Calculations on Zn2MoO5 [Pnma] with DFT-r2SCAN yield a cell volume per atom of 14.4 Å3/atom.
With DFT-HSE06, we obtain for SrBe(CO₃)₂ [C2, monoclinic] an enthalpy of formation of -2.15 eV atom⁻¹.
Calculations on AgNOF₄ [P4/ncc, tetragonal] with DFT-r2SCAN yield a ρ_calc of 3.52 g/cm^3, an energy above the convex hull of competing phases of -54 meV per atom and a cohesive energy Ec of 2.90 eV atom⁻¹.
Calculations on Zn₃AsON₃ [Cm, monoclinic] with DFT-r2SCAN yield a magnetic moment of 0.00 μB per atom.
Calculations on Nb₃SbS₆ [Amm2, orthorhombic] with r2SCAN+rVV10 yield an enthalpy of formation of -1.10 eV atom⁻¹.
With r2SCAN+U+rVV10, we obtain for Co₂Sb₂O₅ [P2₁/c, monoclinic] a cell volume per atom of 13.3 Å3/atom.
Calculations on WGaSi [P4/nmm] with DFT-r2SCAN yield an enthalpy of formation of -0.06 eV atom⁻¹.
With DFT-r2SCAN, we obtain for ErMn₂Si₂ [I4/mmm, tetragonal] an enthalpy of formation of -0.64 eV atom⁻¹.
Calculations on ordered CuI₀.₅Br₀.₅ [I4̄2d, tetragonal] with DFT-r2SCAN yield a ρ_calc of 5.58 g/cm^3, an energy above the convex hull of competing phases of 39 meV per atom and a cohesive energy Ec of 2.85 eV atom⁻¹.
With DFT-r2SCAN, we obtain for CuMnFeO₄ [P4₁22, tetragonal] a shear modulus of elasticity of 59 GPa and an E of 156 GPa.
Calculations on CuV₂S₄ [F4̄3m, cubic] (double counting: fixed, kelvin: 600) with PBEsol+DMFT at 600 K with a fixed double counting yield a minimum of the magnetic-ion character at the VBM and at the CBM (DMFT, 0 if gapless or if the gap is set by a wide band) of 0.00 %.
With DFT-r2SCAN, we obtain for Sr₂YBiSe₅ [C2/m, monoclinic] an enthalpy of formation of -1.77 eV atom⁻¹.
With r2SCAN+U, we obtain for ZnMn₂(PO₄)₂·H₂O (021) [P2₁/c, monoclinic] a surface energy of 0.78 J/m^2.
Calculations on ZnSnO [R3m] with r2SCAN+rVV10 yield an enthalpy of formation of -1.06 eV atom⁻¹.
Calculations on MoMnIr₆ [P6̄m2, hexagonal] with DFT-r2SCAN yield an enthalpy of formation of -0.30 eV atom⁻¹.
Calculations on Eu₃Cu₂Se₄ [C2/m, monoclinic] with DFT-r2SCAN yield an enthalpy of formation of -1.57 eV atom⁻¹.
Calculations on La₂RuN₃ (001) [Immm, orthorhombic] with DFT-r2SCAN yield a surface energy of 1.07 J/m^2.
With DFT-r2SCAN, we obtain for Heusler Co₂FeGe a magnetic moment of 1.50 μB per atom. Experimentally, it has a saturation moment per atom of 1.385 μB (full-Heusler).
With DFT-r2SCAN, we obtain for Nb₂Tc (103) [I4/mmm, tetragonal] a surface energy of 2.68 J/m^2.
Calculations on LiAlH₄ [Cmmm, orthorhombic] with r2SCANh yield an enthalpy of formation of -0.23 eV atom⁻¹. Experiment gives LiAlH4 (P21/c) a formation enthalpy of -28.5 kcal/mol (298 K).
With DFT-r2SCAN, we obtain for CaVO₃F [Pnma, orthorhombic] a calculated band gap Eg of 3.20 eV.
With DFT-r2SCAN, we obtain for Mo₅N₆ [P6₃22, hexagonal] a ρ_calc of 8.18 g/cm^3, a cohesive energy Ec of 5.78 eV atom⁻¹ and a total DOS at the Fermi energy of 0.05 per eV per atom.
Calculations on Cu₂AsF [P2₁, monoclinic] with r2SCAN+rVV10 yield a calculated band gap Eg of 0.00 eV.
With DFT-r2SCAN, we obtain for Rh₆BeAl₅ (001) [P4/mmm, tetragonal] a vacuum work function of 4.50 eV.